Simulation summary

HSE06 hybrid DFT gives 36H-SiC (uniaxial strain ∥ [0001]: +3%) a lattice parameter along the a axis of 3.066 Å, a lattice parameter c of 93.18 Å, a density ρ of 3.159 g/cm3, a mean nearest-neighbour distance of 1.889 Å, a shortest center-to-vertex distance in the Si coordination polyhedron of 1.888 Å and a first-shell Si bond distance (max.) of 1.935 Å. When unstrained SiC (4-layer polytype, P63mc) is measured, the density is 3.19 g/cm³ (ceramic, sintered, mixed 4H/6H, powder with 0.22 wt% O). When unstrained SiC (P3m1) is measured, a = 3.078, c = 90.65 Å (diffraction). HSE06+D3 gives ZrS3 (space group Cmcm) (under an applied pressure of 4.5 GPa) a lattice parameter along the a axis of 4.990 Å, a unit-cell edge length b of 17.44 Å, a lattice parameter c of 3.569 Å, a density ρ of 4.007 g/cm3, a mean nearest-neighbour distance of 2.313 Å and a shortest center-to-vertex distance in the Zr coordination polyhedron of 2.572 Å. As measured, ZrS3 (monoclinic, P21/m) at ambient pressure has a density of 3.66 g/cm³ (298 K).